Simulation summary

| formula | symmetry | system | theory | theoretical energy gap [eV] | measured |
|---|---|---|---|---|---|
| SrSnSe₂ | #166 | - | HSE06 | 1.58 | - |
| LuIn2Al | P4/mmm | - | HSE06 | 0.00 | - |
| Hf₃Mo₂Pd | #123 | - | r2SCAN | 0.00 | - |
| LaMgNi2Ga2 | P-3m1 | at 6 GPa | PBEsol | 0.00 | - |
| gallium niobate | #216 | - | HSE06 | 6.57 | - |
| barium nitride hydride | #160 | - | DD-RSH-CAM | 2.60 | - |
| strontium orthogermanate | #11 | - | revPBE0 | 6.10 | - |
| A15 trichromium silicide | - | -1.2% equibiaxial strain in (110) | HSE06 | 0.00 | unstrained Cr3Si (A15, Pm-3n): band gap = 0 eV (metallic, no gap) |
| TaNi₆Tl | #123 | - | HSE06 | 0.00 | - |
| MgLiVO₄ | #63 | - | M08-HX | 8.74 | band gap = 3.43 eV (powder, UV-Vis diffuse reflectance) |
| HfPtSSe₃ | #156 | at 1.5 GPa | HISS | 0.79 | - |
| RuPd5 | P-62m | +3% uniaxial strain along [11-20] | HSE06 | 0.00 | - |
| MgZnTe₂ | #115 | -2.25% equibiaxial strain in (001) | BLYP | 1.69 | - |
| AlNbO4 | P2/c | -1% biaxial strain in the (100) plane | mTASK | 4.48 | - |
| NaMnSb | #129 | -1.5% uniaxial strain parallel to [100] | B3LYP | 2.12 | - |
| HfZrCSb | #186 | - | HSE06 | 0.00 | - |
| Mg₃CdO₄ | #44 | - | RS-DDH | 4.27 | - |
| Ga₃BP₄ | #160 | -1% uniaxial strain parallel to [0001] | PBEsol | 0.69 | - |
| Sc₃In₃Ga₂N₈ | #10 | (010) biaxial strain, ε∥ = +2.4%, ε⊥ = 0 | HSE06 | 1.98 | - |
| Cd₃PClI₂ | #6 | - | HSE12s | 2.05 | - |
| gamma'-MoC | P63/mmc | at 4 GPa | HSE06 | 0.00 | MoC (phase not stated) at ambient pressure: band gap = 0 eV (a metal, no gap) |
| YPd₆Si | #123 | - | HSE12s | 0.00 | - |
| Pd₄Ag | #166 | - | PBEsol | 0.00 | - |
| CuAgAl₂Se₄ | #82 | - | TASK | 2.28 | - |
| TiSn₃S₅Se₃ | #156 | - | HSE06 | 0.94 | - |
| AgAlO2 | P63/mmc | -1.5% biaxial strain in the (11-20) plane | HSE06 | 3.03 | unstrained AgAlO2 (β, cristobalite type): band gap = 2.95 eV |
| rock-salt lead selenide | - | - | r2SCAN | 0.67 | band gap = 0.28 eV (300 K, direct) |
| Ba₂CuAuO₄ | #123 | -1% equibiaxial strain in (100) | HSE06 | 0.00 | - |
| Na₃LuBr₆ | #146 | lattice parameters set to Na₃LuCl₆ values | optB88-vdW | 4.54 | - |
| hafnium tetrachloride | #141 | - | PBE0+SOC | 4.94 | - |
| titanium monosilicide | #11 | - | r2SCAN | 0.00 | TiSi (Pnma): band gap = 0 eV (metallic, no gap) |
| Sn₅SSe₃Te | #160 | lattice parameters set to Pb₅SSe₃Te values | HSE12 | 0.36 | - |